Simulation summary

At the MS1 level, TiNiZn5 (space group P4/mmm) (+2.4% biaxial strain in the (001) plane) shows an average DOS within approximately ±0.2 eV of the Fermi level of 0.373 states/eV per atom. According to HSE06+D3, C₁₀H₈N₂S₂ (space group #14) (at 1.5 GPa) has an average volume per atom of 9.9 Å³ per atom. Measurements on C10H8N2S2 (P21/c) at ambient pressure find a volume of 10.94 Å³/atom (153 K, diffraction).